Simulation summary

We ran r2SCAN+rVV10 on LuZnAsO in R-3m and found that its cell volume per atom is 17 Å^3/atom.

When SnIn6Mg3Te6I8 in P3m1, trigonal is calculated with r2SCAN+rVV10, the cell volume per atom is 36 Å^3/atom.

We ran r2SCAN on rubidium hafnium nitride (RbHf4N5) in P-6m2, hexagonal and found that its cell volume per atom is 13 Å^3/atom.

We ran r2SCAN+rVV10 on BiZn2O6H3 in P21/m, monoclinic and found that its cell volume per atom is 10 Å^3/atom.

When thorium tantalum nitride (ThTaN3) in R3c, rhombohedral is calculated with r2SCAN, the cell volume per atom is 13 Å^3/atom.

We ran r2SCAN+rVV10 on rubidium magnesium arsenide (RbMgAs) in P4/nmm, tetragonal and found that its cell volume per atom is 28 Å^3/atom.

When barium lutetium oxide (Ba4Lu6O13) in Iba2, orthorhombic is calculated with r2SCAN, the cell volume per atom is 17 Å^3/atom.

When intermetallic ZrAu3 in Pmmn, orthorhombic is calculated with r2SCAN, the cell volume per atom is 18 Å^3/atom.

When Cd2Re2O7 in Fd-3m is calculated with r2SCAN+rVV10, the cell volume per atom is 12 Å^3/atom. As measured, it has a volume of 12.13 Å³/atom (diffraction).

We ran r2SCAN on LiLaO2 in P21/c and found that its cell volume per atom is 13 Å^3/atom.

We ran r2SCAN on silver zinc scandium oxide (AgZn3ScO5) in R3m, rhombohedral and found that its cell volume per atom is 13 Å^3/atom.

We ran r2SCAN on intermetallic TiCoZn2 in F-43m, cubic and found that its cell volume per atom is 13 Å^3/atom.

We ran r2SCANh on CaBe8N6 in C2/m and found that its cell volume per atom is 7 Å^3/atom.

When Ca8Sb5O2I in I422, tetragonal is calculated with r2SCAN, the cell volume per atom is 29 Å^3/atom.

We ran B3LYP on yttrium copper aluminum oxide (YCu3Al4O12) in Im-3, cubic and found that its cell volume per atom is 9 Å^3/atom.

When lithium copper gallium oxide (LiCuGa2O4) in Pc, monoclinic is calculated with r2SCAN, the cell volume per atom is 11 Å^3/atom.